Computed values

| compound | symmetry | theory | result | lab value |
|---|---|---|---|---|
| KMoPO5Cl | P4/nmm, No. 129 | mBEEF | max. atomic spin moment ms 0.917 μ_B | KMoPO5Cl (C2/m): ordered moment = 0.54 μB (for Mo, 1.5 K, neutron powder diffraction) |
| Ag2Ga3Al6 | R-3m, No. 166 | optPBE-vdW | DOS within ~0.4 eV of EF 0.351 states/eV per atom | - |
| Mg2RuGa3 | R-3m, No. 166 | DFT-HSE06 | DOS within ~0.4 eV of EF 0.318 states/eV per atom | - |
| Hf2FeCu | Fm-3m | DFT-PBEsol | lowest q = 0 optical phonon frequency ν_opt (minus sign if imaginary) 129.1 cm-1 | - |